Calculations on AgIn2PSe2 (I-4m2, No. 119) (biaxially strained by -1% in the (001) plane) with PBEsol yield an E(ε) − E(0) of 0.963 meV/atom and an average in-plane stress (σxx + σyy)/2 (tensile > 0) of -0.584 GPa.

Calculations on InLaSe2 (R-3m, No. 166) with PBEsol yield an average volume per atom of 30.3 Å3/atom.

With SevenNet-l3i5 (machine-learned potential), we obtain for magnesium orthosilicate (P-3m1, No. 164) (under uniaxial strain of +2.4% in the [1-100] direction) an average volume per atom of 10.9 Å3/atom. When unstrained Mg2SiO4 (Pnma) is measured, the volume is 10.34 Å³/atom (296 K, diffraction).

Calculations on GeSi2 (I-4m2, No. 119) with PBEsol on HSE06 bands + spin-orbit coupling yield a direction-averaged μe at 300 K of 1202 cm²/(V s), an electron mobility (∥ c, 300 K) of 723.7 cm²/(V s), an electron mobility along the stress direction at 300 K of 723.7 cm²/(V s), a one-third of the trace of the hole mobility tensor at 300 K of 1240 cm²/(V s), a mobility of holes parallel to the basal plane at T = 300 K of 1243 cm²/(V s) and a μh along c at 300 K of 1233 cm²/(V s).